First-principles data

AuInNI (R3m), in the AuGaNI lattice / r²SCAN+D3(BJ) / mean nearest-neighbour (NN) spacing: 2.561 Å / average distance from the In site to its 3 nearest neighbors: 2.037 Å
calcite-type GaBO3 (R-3c) / r²SCAN+rVV10 / mean atomic volume: 8.5 Å³ per atom [measured: volume = 8.53 Å³/atom (100 K, diffraction)]
TiV₃O₈ (P2/m), (001)-plane biaxial strain: -2.25%, cell clamped out of plane / revPBE / total magnetic moment per atom: 0.25 Bohr magnetons per atom
Sn3Ge3Si6N16 (P1), -2.25% biaxial strain in the (010) plane, other dimensions held / r2SCAN (remark: doubtful) / hole effective mass mh* harmonically averaged over directions: 1.631 m_0
ZnSb₂P₂I₂ (R3m) / MACE-MPA-0 (machine-learned potential) (remark: doubtful: it includes the strain energy of another functional's geometry) / E_f: 0.02 eV atom⁻¹
NaAlTe₂ (I4/mcm), -1% (001) biaxial strain / PBEsol (remark: doubtful) / hole effective mass mh* harmonically averaged over directions: 0.462 m_0
antifluorite dipotassium selenide (Fm3̄m), +1.5% (001) biaxial strain / HSE06@PBE / calculated Eg: 2.96 eV
silicon(IV) oxide (SiO₂) (I4₁/amd) / PBE / static k value: 9.8 [measured: SiO2 (amorphous): static permittivity = 3.9 (298 K)]